DFT results

AlIrCu (Pmmm)
functional: PET-OMat-S (machine-learned potential)
compression modulus: 147 GPa

SnSi₄C₅ (P3m1)
functional: PET-OMat-S (machine-learned potential)
second-order elastic constant C44: 133.8 GPa

LiPtGa2 (Fm-3m)
functional: PET-OMAD-S (machine-learned potential)
atomic volume: 14.1 Å3/atom
measured: volume = 13.87 Å³/atom (diffraction)

TiHf₃O₈ (P4̄m2)
functional: r²SCAN
CBM effective mass: 1.41 m_e

Ge₂S₃Se (P3m1)
functional: PBE+D3(BJ)
atomic volume: 20.0 Å3/atom

CoZrP (F4̄3m)
functional: PBEsol
CBM effective mass: 2.55 m_e

BiSn₂Sb₃Te₈ (Cm), biaxially strained by -0.75% in the (100) plane
functional: rev-vdW-DF2
unit-cell edge length a: 28.04 Å
b-axis lattice constant: 4.353 Å
lattice constant c: 7.550 Å
calculated density: 6.631 g/cc
mean nearest-neighbour distance: 3.074 Å
minimum first-shell distance around Te: 2.997 Å

Al₂GaYN₄ (P3m1), [0001] axis strained by -3%, remaining dimensions unchanged
functional: HSEsol
calculated smallest valence-to-conduction band gap at the same k-point: 3.733 eV

ZnHgS₂ (R3m), biaxially strained by +1% in the (0001) plane
functional: PBE
lowest zone-center optical phonon frequency (negative if imaginary): 40.95 cm^-1

FeNaAsO₄ (Pnma)
functional: LDA
remark: not the ground state; doubtful: it includes the strain energy of another functional's geometry
formation energy per atom: -1.53 eV per atom

Zn₂CdMgS₄ (Pm), biaxially strained by -1.5% in the (001) plane
functional: PBE
longest Cd bond length in the first coordination shell: 2.549 Å
relative change in the (001) interplanar spacing: 1.279 %

cubic caesium tin iodide
functional: PBEsol
compression modulus: 18 GPa